Simulation summary

HSE06 gives the (11-20) surface of NiAs-type AlP (P63/mmc) (7.2 Å film) a theoretical band gap E<sub>g</sub> of 0.3 eV. Measurements on bulk AlP (zinc blende, F-43m) find a band gap of 2.43 eV (298 K). HSE06 predicts that the (1 0 0) surface of tetragonal Pb<sub>3</sub>Sn<sub>2</sub>S<sub>4</sub>Se (#107) (thickness t = 4.2 Å) has a theoretical band gap E<sub>g</sub> of 2.1 eV. r2SCAN predicts that the (0 1 0) surface of triclinic ordered In<sub>0.25</sub>Ga<sub>0.75</sub>P<sub>0.25</sub>Sb<sub>0.75</sub> (#1) (thickness t = 4.3 Å) has a theoretical band gap E<sub>g</sub> of 1.5 eV. PBEsol+DMFT gives the (1 0 0) surface of monoclinic YFeF<sub>6</sub> (#12) (thickness t = 7.9 Å) a theoretical band gap E<sub>g</sub> of 5.3 eV. HSE06 gives the (0 1 0) surface of orthorhombic La<sub>3</sub>Pd<sub>3</sub>Ge (#44) (thickness t = 6.5 Å) a theoretical band gap E<sub>g</sub> of 0.0 eV. r2SCANh gives Hg2AlGa3Se4Te4 (C2) a theoretical band gap E<sub>g</sub> of 1.6 eV. HSE06+D3 gives an isolated sheet of I6Li2Pd (No. 162) (2-layer-thick film) a theoretical band gap E<sub>g</sub> of 1.4 eV. PBEsol predicts that a (10-10) thin film of VAl<sub>5</sub> (film thickness ca. 13 Å, Miller–Bravais indices {11-20} in the hexagonal parent, In substitution at the outermost Al positions) has a theoretical band gap E<sub>g</sub> of 0.0 eV. PBEsol gives the (1 1 0) surface of cubic Ta<sub>3</sub>V (#225) (thickness t = 6.8 Å) a theoretical band gap E<sub>g</sub> of 0.0 eV. HSE06 predicts that the (110) surface of HfZr3Au2 (P4mm) (4.6 Å film) has a theoretical band gap E<sub>g</sub> of 0.0 eV. PBEsol predicts that the (1 0 1) surface of tetragonal RaCd<sub>2</sub>P<sub>2</sub> (#139) (thickness t = 12.2 Å) has a theoretical band gap E<sub>g</sub> of 0.5 eV. r2SCAN+SOC gives the (10-10) surface of hexagonal Y<sub>6</sub>RuSb<sub>2</sub> (#189) (thickness t = 21.1 Å) a theoretical band gap E<sub>g</sub> of 0.0 eV. PBEsol+U+SOC predicts that monoclinic CrPS<sub>4</sub> (#12) has a theoretical band gap E<sub>g</sub> of 1.0 eV. As measured, it has an optical gap of 1.4 eV (optical absorption edge). BEEF-vdW gives tetragonal Ba<sub>9</sub>Ga<sub>4</sub> (#87) a theoretical band gap E<sub>g</sub> of 0.0 eV. HSEsol gives a (001) thin film of ScTiIr (approximately 8 Å thick, indexed in the ordered unit cell, with La on the outermost Sc sites) a theoretical band gap E<sub>g</sub> of 0.0 eV. HSE06 gives SrAg2SeTe (P3m1) a theoretical band gap E<sub>g</sub> of 1.2 eV. HSEsol predicts that the (1 0 0) surface of tetragonal MgSO<sub>4</sub> (#82) (thickness t = 13.1 Å) has a theoretical band gap E<sub>g</sub> of 6.7 eV. PBEsol predicts that monoclinic Cu<sub>2</sub>HgGeSSe<sub>3</sub> (#8) has a theoretical band gap E<sub>g</sub> of 0.0 eV. HSE06 gives the (100) surface of CaAuBi2 (I4/mmm) (9.4 Å film) a theoretical band gap E<sub>g</sub> of 0.0 eV. HSE06 gives the (1 0 0) surface of orthorhombic BaIrAs<sub>2</sub> (#63) (thickness t = 11.5 Å) a theoretical band gap E<sub>g</sub> of 0.0 eV. r2SCAN+D3(BJ) gives monoclinic GaAl<sub>3</sub>AsP<sub>2</sub>Bi (#8) a theoretical band gap E<sub>g</sub> of 0.5 eV. PBEsol predicts that tetragonal ordered Cd<sub>0.5</sub>Hg<sub>0.5</sub>BeTe<sub>2</sub> (#82) has a theoretical band gap E<sub>g</sub> of 1.3 eV. CAM-B3LYP gives Hg2Zn2S2TeSe (Cm) a theoretical band gap E<sub>g</sub> of 3.1 eV. HSE12 predicts that MgGa (P-6m2) has a theoretical band gap E<sub>g</sub> of 0.0 eV.